First-principles data

Li3Mo2N4 (space group P-6m2) was studied in r2SCAN, where its atomic volume equals 9.1 A^3/atom.
LiGaO2 (space group Pmc2_1) was studied in HSE06, where its atomic volume equals 10.7 A^3/atom. Measurements on LiGaO2 (Pna21) find a volume of 10.75 Å³/atom (diffraction).
Nb3W (space group Immm) was studied in r2SCAN, where its atomic volume equals 17.4 A^3/atom.
Within r2SCAN, Zn2Pt3O8 (space group R3m) is found to have an atomic volume of 12.4 A^3/atom.
NaLiPbSnBi6 (space group R3m) was studied in r²SCAN+rVV10, where its atomic volume equals 31.5 A^3/atom.
Within r²SCAN+rVV10, NF3 (space group I-43m) is found to have an atomic volume of 14.1 A^3/atom.
Within HSE06, K2InHf2O2N3 (space group R-3m) is found to have an atomic volume of 14.1 A^3/atom.
Within r2SCAN, Fe2PtCu (space group P4/mmm) is found to have an atomic volume of 12.8 A^3/atom.
Within r2SCAN, WO3 (space group P31m) (spin-restricted) is found to have an atomic volume of 15.1 A^3/atom. As measured, WO3 (P21/c) has a volume of 13.22 Å³/atom (diffraction).
InOBr (space group Pmmn) was studied in HSE06+D3, where its atomic volume equals 20.7 A^3/atom.
Within r2SCAN, Si3As4O12 (space group C2) is found to have an atomic volume of 15.0 A^3/atom.
SrCuSi (space group P6_3/mmc) was studied in r2SCAN, where its atomic volume equals 22.6 A^3/atom.
Within r2SCAN, MgRuSe4 (space group Pna21) is found to have an atomic volume of 20.0 A^3/atom.
Zn2Ga9AlSiAs2Te11Se2 (space group P1) was studied in r²SCAN+rVV10, where its atomic volume equals 28.4 A^3/atom.
Within r2SCAN, Ba2Be2TiO6 (space group R-3m) is found to have an atomic volume of 12.5 A^3/atom.
BaPbLa2Ga2O8 (space group P2_1) was studied in r2SCAN, where its atomic volume equals 15.4 A^3/atom.
Within r2SCAN, MgTi3N4 (space group I4/mmm) is found to have an atomic volume of 9.5 A^3/atom.
CsRbHfO3 (space group C2/c) was studied in r2SCAN, where its atomic volume equals 21.2 A^3/atom.
Within r²SCAN+rVV10, (HXe)(CN) (space group R3m) is found to have an atomic volume of 23.6 A^3/atom.
BeAs2 (space group C2/c) was studied in r2SCAN, where its atomic volume equals 18.9 A^3/atom.
Bi2Mn2O7 (space group I-42d) was studied in r²SCAN+U, where its atomic volume equals 12.0 A^3/atom.
Within r2SCAN, B4As3P (space group P-43m) is found to have an atomic volume of 13.2 A^3/atom.
Within r²SCAN+rVV10, Er2GaSi (space group Pmc2_1) is found to have an atomic volume of 21.6 A^3/atom.
Within HSE06+D3, NiPS (space group Pbcn) is found to have an atomic volume of 14.9 A^3/atom. In the lab, NiPS (P213) shows a volume of 14.16 Å³/atom (diffraction).
NiSc4N3 (space group P4mm) was studied in LDA, where its atomic volume equals 11.9 A^3/atom.
Within r²SCAN+rVV10, LiBeN (space group P4/nmm) is found to have an atomic volume of 7.1 A^3/atom. Measurements on LiBeN (P21/c) find a volume of 8.58 Å³/atom (diffraction).
Within r2SCAN, KSi2P3 (space group C2/c) is found to have an atomic volume of 22.6 A^3/atom. As measured, it has a volume of 22.44 Å³/atom (296 K, diffraction).
InN (space group P6_3mc) was studied in r2SCAN, where its atomic volume equals 15.6 A^3/atom.
Within LDA, ThCr2Si2-type BaPd2As2 (space group I4/mmm) is found to have an atomic volume of 20.0 A^3/atom.
Within r²SCAN+rVV10, AlAsTe (space group Pnma) is found to have an atomic volume of 28.1 A^3/atom.
Within r2SCAN, Dy2WO6 (space group C2/c) is found to have an atomic volume of 12.6 A^3/atom.
Within r2SCAN, Re5Al3 (space group P4/mmm) is found to have an atomic volume of 14.2 A^3/atom.